At the optB88-vdW level, MnPt (P4/mmm) shows an average volume per atom of 14.6 Å³/atom. Measurements on MnPt (P4/mmm) find a volume of 14.66 Å³/atom (diffraction). According to revPBE, Reuss's bound, as under hydrostatic pressure, calcite-type ZnCO3 has a bulk modulus B of 98 GPa. In the lab, it shows a bulk modulus of 124 GPa. At the G0W0@r²SCAN level, pyrite-type NiS2 (at the r²SCAN equilibrium geometry) shows a calculated E_g^dir of 1.16 eV. According to r²SCAN+rVV10 with independent particles and HSE06's gap, where absorption reaches 1 per μm, Ti3O5(OH)2 (C2/m, No. 12) (r2SCAN+rVV10 optimized structure) (remark: by direct transitions alone, 0.06 eV above the indirect gap) has a calculated optical gap of 4.84 eV. Experimentally, Ti3O5(OH)2 (layered trititanate, C2/m) has a band gap of 3.65 eV (nanostructure, UV-vis diffuse reflectance). According to vdW-DF2, Ge has a ν_TO(Γ) of 239 cm-1 and a long-wavelength LO phonon frequency ω_LO of 239 cm-1. Experimentally, it has a zone-centre TO phonon of 300 cm⁻¹ (300 K, Raman) and a zone-centre LO phonon of 300 cm⁻¹ (298 K, Raman). According to vdW-DF2, filled skutterudite CeRu4P12 has a spin moment per Ce atom of 0.00 μ_B. At the GGA-PBE level, AlOCl (Pmmn, No. 59) shows a cell parameter a of 3.170 Å, a cell length b of 3.663 Å and a lattice parameter c of 8.909 Å. Measurements on it find a = 3.61, b = 3.62, c = 7.67 Å (diffraction, on the paper's own axes). According to r²SCAN+D3, CuAs2O4 (P42/mbc) (remark: with HSE06's ε∞) has a frequency of the highest optical mode at Γ with LO–TO splitting of 788 cm-1. At the r²SCAN+D4 level, (NH4)6Sb4(SO4)3F12 (P3, No. 143) shows an average volume per atom of 10.1 Å³/atom. At the r²SCAN0 level, Rb5Li6B11O22 (C2, No. 5) (at the r²SCAN equilibrium geometry) shows a calculated E_g^dir of 7.27 eV. According to GGA-PBE, Ce3Pd3Bi4 (I-43d) has a ΔH_f of -0.79 eV atom⁻¹. At the HSE06 hybrid DFT level, scheelite-type NaIO4 (I41/a) shows a cell parameter a of 5.378 Å and a lattice parameter c of 11.985 Å. In the lab, it shows a = 5.32, c = 11.93 Å (scheelite type). At the r²SCAN0 level, C15 LuFe2 (Fd-3m) shows a spin moment per Lu atom of 0.57 μ_B and a spin moment per Fe atom of 3.16 μ_B. Measurements on LuFe2 (Fd-3m) find an ordered moment of 1.7 μB (for Fe, by neutron diffraction). According to HSEsol, Mo5Ge3 (P63/mcm) has a cell parameter a of 7.351 Å and a lattice parameter c of 5.049 Å. At the HSEsol level, beta-CdTeO3 shows an average volume per atom of 14.6 Å³/atom. In experiments on it, the volume is 14.95 Å³/atom (293 K, diffraction). According to OFR2, Cu (Fm-3m) has an effective isotropic shear modulus μ of 59.7 GPa, an isotropic Young's modulus of 160 GPa, an isotropic Poisson ratio ν of 0.338, an elastic stiffness constant C11 of 206 GPa, an elastic stiffness constant C12 of 144 GPa and an elastic stiffness constant C13 of 144 GPa. Experimentally, it has a shear modulus of 45 GPa (fcc), a Young's modulus of 130 GPa (soft), a Poisson's ratio of 0.35 (298 K), a C11 of 168.4 GPa (cubic, single crystal, 298 K) and a C12 of 123 GPa (fcc, single crystal, 298 K). At the DFT-LDA level, hexagonal ZnS shows an average volume per atom of 18.6 Å³/atom. Experimentally, it has a volume of 19.81 Å³/atom (diffraction). According to r²SCAN+D3, spinel-type K2Zn(CN)4 has an effective isotropic shear modulus μ of 3.99 GPa, an isotropic Young's modulus of 11.2 GPa, an isotropic Poisson ratio ν of 0.405, an elastic stiffness constant C11 of 27.1 GPa, an elastic stiffness constant C12 of 16.0 GPa and an elastic stiffness constant C13 of 16.0 GPa. At the GGA-PBEsol level, Tb3Fe5O12 garnet shows an average volume per atom of 11.5 Å³/atom. Experimentally, Tb3Fe5O12 (Ia-3d) has a volume of 12.02 Å³/atom (diffraction). According to r²SCAN+rVV10, harmonic, CdCl2 (R-3m, No. 166) (remark: without LO-TO splitting) has a highest optical phonon frequency at Γ of 233 cm-1. At the r2SCAN meta-GGA level, Cs5P5Se12 (P-4, No. 81) shows a ΔH_f of -0.75 eV atom⁻¹. At the B3LYP level, Na3Li(SO4)2·6H2O (R3c, No. 161) shows a bulk modulus B of 30 GPa. According to r²SCAN+D4, chalcopyrite-type ZnSiP2 has an effective isotropic shear modulus μ of 60.5 GPa, an isotropic Young's modulus of 150 GPa, an isotropic Poisson ratio ν of 0.240, an elastic stiffness constant C11 of 152 GPa, an elastic stiffness constant C12 of 64.9 GPa and an elastic stiffness constant C13 of 70.4 GPa. At the PBE0 level, La3Ni (Pnma, No. 62) shows a net magnetic moment μ of 0.00 μB per atom.